First-principles data

## AuGa2InLa (Imm2)
WC results
mean density of states in a window of roughly ±0.2 eV centred on EF: 0.302 states/eV per atom

## Pb2CaNSb (P4/mmm)
PBEsol+SOC results
mean density of states in a window of roughly ±0.2 eV centred on EF: 0.367 states/eV per atom

## NbPt (Pmma), +3.6% shear strain between [010] and [001]
DFT-LDA results
mean density of states in a window of roughly ±0.2 eV centred on EF: 0.877 states/eV per atom
average Fermi velocity: 3.949 10⁵ m/s

## Au2Pb3 (P63/mmc), -0.5% biaxial strain in the (0001) plane
HSE06 hybrid DFT results
mean density of states in a window of roughly ±0.2 eV centred on EF: 0.433 states/eV per atom
strain-induced change in total energy: 0.166 meV/atom
avg. in-plane stress (+ = tension): -0.276 GPa

## V2Cr2C3 (C2/m)
WC results
mean density of states in a window of roughly ±0.2 eV centred on EF: 0.647 states/eV per atom

## ordered In0.5Ga0.5As0.25Sb0.75 (R-3m), fixed In2Ga2PSb3 cell
HSE12s results
remark: doubtful
mean density of states in a window of roughly ±0.2 eV centred on EF: 0.415 states/eV per atom

## I6NbV (P-31m), +1.5% axial strain in the [11-20] direction
rev-vdW-DF2 results
mean density of states in a window of roughly ±0.2 eV centred on EF: 0.909 states/eV per atom
spin polarisation near the Fermi level: 6.98 %
maximum spin magnetic moment on a single atom: 2.165 μ_B
strain-induced change in total energy: 0.492 meV/atom
σ_uniaxial (tensile > 0): 0.317 GPa

## CMo3N3Nb (Amm2)
r2SCAN meta-GGA results
mean density of states in a window of roughly ±0.2 eV centred on EF: 0.348 states/eV per atom

## zinc germanium phosphide (R3m)
r2SCAN meta-GGA results
mean density of states in a window of roughly ±0.2 eV centred on EF: 0.082 states/eV per atom

## CrIr6Ta (P4/mmm)
DFT (PBEsol) results
mean density of states in a window of roughly ±0.2 eV centred on EF: 0.653 states/eV per atom
spin polarisation near the Fermi level: 38.26 %
maximum spin magnetic moment on a single atom: 1.607 μ_B

## Rb3CrTe4 (I-43m)
WC results
mean density of states in a window of roughly ±0.2 eV centred on EF: 0.572 states/eV per atom
spin polarisation near the Fermi level: 98.39 %
maximum spin magnetic moment on a single atom: 1.889 μ_B

## LaY4 (R-3m)
HSE06 hybrid DFT results
mean density of states in a window of roughly ±0.2 eV centred on EF: 1.342 states/eV per atom
G_Hill: 15.54 GPa
polycrystalline Young's modulus (Hill): 40.52 GPa
elastic stiffness coefficient c11: 59.88 GPa
elastic stiffness coefficient c12: 25.10 GPa
elastic stiffness coefficient c13: 17.86 GPa

## EuRh2 (Fd-3m), -2.4% biaxial strain in the (001) plane
PBEsol+SOC results
mean density of states in a window of roughly ±0.2 eV centred on EF: 2.421 states/eV per atom
maximum spin magnetic moment on a single atom: 6.357 μ_B
maximum magnitude of the site-projected orbital moment: 0.652 μ_B

## Ir3Ni (P4/mmm), on the lattice of Pt3Ni
LDA+SOC results
mean density of states in a window of roughly ±0.2 eV centred on EF: 1.310 states/eV per atom

## EuO6SrTi2 (I-42m), biaxially strained by +1.5% in the (001) plane
DFT (PBEsol) results
mean density of states in a window of roughly ±0.2 eV centred on EF: 1.097 states/eV per atom
spin polarisation near the Fermi level: 87.29 %
maximum spin magnetic moment on a single atom: 6.440 μ_B
strain-induced change in total energy: 4.908 meV/atom
avg. in-plane stress (+ = tension): 4.704 GPa

## Ca4Ir2Rh2AlGa (C2)
DFT (PBEsol) results
mean density of states in a window of roughly ±0.2 eV centred on EF: 0.419 states/eV per atom

## Ba2Ge4NiPtRu2 (P-4m2), biaxially strained by +2.25% in the (001) plane
rSCAN results
mean density of states in a window of roughly ±0.2 eV centred on EF: 0.418 states/eV per atom

## BaCrF6 (Fm-3m)
r2SCAN+SOC results
remark: doubtful: the run may have ended in a false, metastable or unconverged electronic or spin state
mean density of states in a window of roughly ±0.2 eV centred on EF: 0.998 states/eV per atom

## PdAuIn (I4mm), -0.75% uniaxial strain along [001]
DFT-LDA results
mean density of states in a window of roughly ±0.2 eV centred on EF: 0.362 states/eV per atom
average Fermi velocity: 10.37 10⁵ m/s

## Al2Cu2IrPt (Fmm2)
r2SCAN+SOC results
mean density of states in a window of roughly ±0.2 eV centred on EF: 0.468 states/eV per atom

## Fe3Sn (P63/mmc)
r2SCAN meta-GGA results
mean density of states in a window of roughly ±0.2 eV centred on EF: 0.526 states/eV per atom
spin polarisation near the Fermi level: -30.17 %
maximum spin magnetic moment on a single atom: 2.611 μ_B
observed: ordered moment = 2.27 μB (single crystal, for Fe, 2 K, SQUID saturation magnetisation per Fe)

## MgNZr2 (Cmcm)
HSE06 hybrid DFT results
mean density of states in a window of roughly ±0.2 eV centred on EF: 0.383 states/eV per atom

## Fe3In (Pm-3n), on the lattice of Fe3Cd
r2SCAN meta-GGA results
mean density of states in a window of roughly ±0.2 eV centred on EF: 0.614 states/eV per atom
spin polarisation near the Fermi level: -35.00 %
maximum spin magnetic moment on a single atom: 2.798 μ_B

## PdS6Ta2 (C2/m), biaxially strained by -0.75% in the (001) plane
rVV10 results
mean density of states in a window of roughly ±0.2 eV centred on EF: 0.140 states/eV per atom
strain-induced change in total energy: 0.870 meV/atom
avg. in-plane stress (+ = tension): -0.908 GPa